| Compound | Symmetry | Method | Remark | Atomic volume [A^3/atom] | experimental value |
|---|---|---|---|---|---|
| Nb3Ga2C | P4132, no. 213 | r2SCAN meta-GGA | - | 14.6 | - |
| SrCa2NSb | P4/mmm, no. 123 | r2SCAN+D3(BJ)-ATM | - | 24.2 | - |
| TlCdInBr6 | P312, no. 149 | r2SCAN meta-GGA | - | 35.0 | - |
| BaGaAlS4 | P4/nbm, no. 125 | PET-OMAD-S+D3(BJ) (machine-learned potential) | - | 23.8 | - |
| CaMgLa4Se3S3 | P2/m | PET-OMat-S (machine-learned potential) | - | 25.6 | - |
| ZrTa5Ir2 | P-4m2, no. 115 | PET-OMat-S (machine-learned potential) | - | 17.6 | - |
| In5Te2Se2S | R3m, no. 160 | SevenNet-l3i5 (machine-learned potential) | - | 27.7 | - |
| HfTiV2Ge2 | Cmcm, no. 63 | MACE-MPA-0 (machine-learned potential) | - | 16.0 | - |
| Ba2PbF6 | Immm, no. 71 | r2SCAN meta-GGA | - | 18.9 | - |
| Ba6SbAsCl2Br4 | I4/mmm, no. 139 | DFT-LDA | - | 38.6 | - |
| Ir2ZnGa | P4/mmm, no. 123 | DFT (PBEsol) | - | 13.5 | - |
| NiAgCu3 | Cm, no. 8 | r2SCAN meta-GGA | - | 12.5 | - |
| PtAg3HgCu3 | Pmmm | DFT (PBEsol) | - | 14.9 | - |
| Ti4TaMo3C6 | P1, no. 1 | DFT (PBEsol) | - | 11.4 | - |
| FeCo3 | I4/mmm | DFT (PBEsol) | - | 10.6 | - |
| Fe2Co2Ni | I4mm, no. 107 | EAM (force field) | - | 11.3 | - |
| Ca3Bi3As2PSe3 | Cm, no. 8 | MACE-MPA-0 (machine-learned potential) | - | 27.3 | - |
| CuBiO2 | C2/m, no. 12 | MACE-MPA-0 (machine-learned potential) | - | 17.5 | - |
| AuAg4Sn | Pm, no. 6 | DFT (PBEsol) | - | 17.8 | - |
| Sn5SiN8 | Pm, no. 6 | r2SCAN meta-GGA | - | 15.3 | - |
| Sr2CuO2F2 | Fmmm, no. 69 | r2SCAN meta-GGA | - | 14.3 | - |
| Ta3WCo6 | P1, no. 1 | EAM (force field) | doubtful: it relaxed to a cell whose proportions differ from the given one's by over 8% | 13.3 | - |
| ZrTiTe2Se2 | P2/m, no. 10 | rev-vdW-DF2 | - | 26.0 | - |
| Zr2Fe3Si | P63/mmc, no. 194 | r2SCAN meta-GGA | - | 14.6 | - |
| Ag3AuO6 | P1 | DFT (PBEsol) | - | 12.6 | - |
| GaSnBi | I4mm, no. 107 | PET-OMat-S (machine-learned potential) | - | 26.6 | - |
| Pd4AsN7 | R3, no. 146 | DFT (PBEsol) | - | 11.4 | - |
| silver aluminum diselenide | Fdd2, no. 43 | PET-OMat-S (machine-learned potential) | - | 25.3 | AgAlSe2 (I-42d): volume 23.83 Å³/atom (diffraction) |
| Bi3GaS3Se3 | Pm, no. 6 | r2SCAN+rVV10 | - | 26.8 | - |
| Sr2PtH6 | Cmce | HSE06 hybrid DFT | - | 12.2 | - |
| Ti6TaIn5 | Cmmm, no. 65 | DFT (PBEsol) | - | 18.2 | - |
| SrPtTeO6 | P312, no. 149 | HSE06 hybrid DFT | - | 14.1 | - |